Calculated properties

formula  symmetry  system  measured  functional  V/N [Å^3/atom]
triclinic TaNbAs2P2  P1, no. 1  -  -  r²SCAN  17.1
Ru3AlNi2  P3m1  -  -  r²SCAN  12.7
cubic AlAsO4  F-43m, no. 216  -  AlAsO4 (P3121): volume 13.66 Å³/atom (diffraction)  PET-MAD-S 1.6 (machine-learned potential)  19.8
cubic BaPt4Zn  F-43m, no. 216  -  -  PBEsol  18.6
KRuSe2  R3m  -  -  HSE06  22.8
tetragonal Ti2AuZn  I4/mmm, no. 139  -  -  PBEsol  15.5
cubic TaPtCu4  F-43m, no. 216  -  -  EAM (force field)  12.8
α-nitrogen (N)  -  at 4.5 GPa  -  vdW-DF3-opt1  14.0
NiSiP2  C2  -  -  PBEsol  16.5
hexagonal PtPd5  P-6m2, no. 187  -  -  LDA  14.3
monoclinic Ga4AlAs2Sb3  Cm, no. 8  -  -  MACE-MPA-0+D3(BJ) (machine-learned potential)  26.2
NbMo2  Cmme  -  -  r²SCAN  16.4
tetragonal In3Ga2Al2Sb7  I-4m2, no. 119  -  -  LDA  30.4
NiAs-type MgTe  P63/mmc  -  MgTe (P63mc): volume 33.00 Å³/atom (diffraction)  OFR2  25.5
orthorhombic ZrNi5  Cmmm, no. 65  -  -  PET-OMAD-S (machine-learned potential)  11.8
tetragonal GaN  P4_2/mnm, no. 136  -  GaN (P63mc): volume 11.52 Å³/atom (diffraction)  HSE06  11.9
scheelite LuVO4  -  -  LuVO4 (I41/amd): volume 12.80 Å³/atom (298 K, diffraction)  PBEsol  11.2
gamma′-TaCo3  -  -  volume 12.36 Å³/atom (diffraction)  PBEsol  11.6
Co5Al2  R-3m  -  -  SevenNet-0 (machine-learned potential)  11.4
rhombohedral InGa4Sb5  R3m, no. 160  -1.2% biaxial strain in the (0001) plane  -  PBE0  29.5
YGeBi  Cmcm  -  -  HSEsol  24.6
trigonal CsRbHgF6  P3m1, no. 156  -  -  PBEsol  18.3
β-CuAlO2  -  -  CuAlO2 (R-3m): volume 10.04 Å³/atom (diffraction)  OFR2  10.9
h-MgO  -  +1.5% biaxial strain in the (11-20) plane  unstrained MgO (Fm-3m): volume 9.31 Å³/atom (296 K, diffraction)  rigid-ion Morse (force field)  11.4
SrCdSi  P63/mmc  -  -  BEEF-vdW  27.2
orthorhombic CdMg2STe2  C222, no. 21  -  -  PBEsol  26.4
tetragonal W2Al  I4/mcm, no. 140  -  -  r²SCAN  15.3
monoclinic MgCdTeS  Cm, no. 8  -  -  HSE06  28.7
rhombohedral LiK2BiI6  R3, no. 146  -  -  PET-MAD-S 1.6 (machine-learned potential)  42.5
orthorhombic MnPtNi4  Cmmm, no. 65  +1.5% uniaxial strain along [100]  -  HSE12s  13.5
rhombohedral Ta5Si  R-3m, no. 166  -  -  r²SCAN+D3(BJ)-ATM  17.5
triclinic Zn4Sn3GeN8  P1, no. 1  at 10 GPa  -  HSE06  12.2